At the r2SCAN meta-GGA level, the (100) surface plane of NbWO$_{4}$ in I4$_{1}$md shows a work function of 4.2 eV.
At the r2SCAN meta-GGA level, BaGeO$_{2}$ in P1 shows a density of 5.45 g/cm³, an energy above competing phases of 78 meV/atom and a cohesive energy of 5.20 eV/atom.
At the r2SCAN meta-GGA level, barium thioaluminate (BaAl$_{2}$S$_{4}$) in I422 shows a net magnetic moment of 0.0 μB/atom.
According to r2SCAN meta-GGA, NaLi$_{12}$Ni$_{4}$CuN$_{6}$ in P$\bar{3}$m1 has a formation energy of -0.4 eV/atom.
According to r²SCAN+U, MgV$_{4}$O$_{10}$ in P$\bar{1}$ (remark: the magnetic order is undecided) has a net magnetic moment of 0.1 μB/atom.
According to r2SCAN meta-GGA, PdTe2 in R-3m has a volume of 26 Å³/atom. In experiments on PdTe2 (P-3m1), the volume is 23.90 Å³/atom (113 K, diffraction).
At the r2SCAN meta-GGA level, AlHfVO6 in Pna21 shows a net magnetic moment of 0.0 μB/atom.
According to r2SCAN meta-GGA, CoNi$_{3}$Si$_{8}$ in Pm$\bar{3}$m has a volume of 13 Å³/atom.
At the r²SCAN+rVV10 level, the (001) surface plane of Co$_{2}$MnO$_{5}$(OH) in Cm shows a surface energy of 1.5 J/m2.
According to r2SCAN meta-GGA, MgBeSiC$_{2}$ in P3m1 has a net magnetic moment of 0.0 μB/atom.
At the r2SCAN meta-GGA level, MgRu in P1 shows a density of 6.53 g/cm³, an energy above competing phases of 51 meV/atom, a cohesive energy of 4.07 eV/atom and a states at Fermi level of 0.47 per eV per atom.
According to r²SCAN+U, Fe$_{2}$CrVO$_{6}$ in R3 has a shear modulus of 92 GPa and a Young's modulus of 241 GPa.